Calculated properties

compound & space group & theory & remark & result \\
\hline
Co$_{4}$GeP$_{3}$ & P2$_{1}$/m & r²SCAN & the magnetic order is undecided & site magnetic moment (max.) 0.21 μB; μ_0M_s 0.06 T; modulus of the electron spin polarization P(E$_{F}$) 35 %; energy of the lowest non-ferromagnetic order relative to the ferromagnetic state 1 meV per magnetic atom \\
GaLiO$_{13}$Sn$_{2}$Ta$_{2}$Zr & C222$_{1}$ & derived from the study of a defect (r2SCAN, against HSE06's band edges), and from the study of self-trapping (r2SCAN, with the carrier's self-interaction removed) & - & reaction energy for replacement of a hole by a proton -1.65 eV \\
Be$_{2}$MgO$_{8}$P$_{2}$ & P$\bar{3}$ & a hybrid's calculation of manganese's light (HSE06 ΔSCF on r2SCAN+U's structure, scaled to measurement) & - & luminescence energy of divalent manganese 2.17 eV \\
As$_{2}$BaO$_{8}$Zn$_{2}$ & R$\bar{3}$ & r²SCAN & - & density 5.32 g/cm3; formation energy with respect to competing phases 13 meV per atom; energy of cohesion 4.45 eV atom⁻¹ \\
digallium trisulfide & Cmc2$_{1}$ & r2SCAN+rVV10 & - & modulus of rigidity (G) 18 GPa; Young's modulus E 44 GPa \\
antiperovskite La3InO & Pm-3m & r²SCAN & - & magnetization M 0.00 μ_B/atom \\
CuKO$_{4}$PbSr$_{2}$ & P$\bar{1}$ & r²SCAN & - & bulk modulus 59 GPa \\
B$_{8}$Br$_{3}$Ir$_{6}$Pt$_{2}$ & P$\bar{1}$ & r²SCAN & - & bulk modulus 45 GPa \\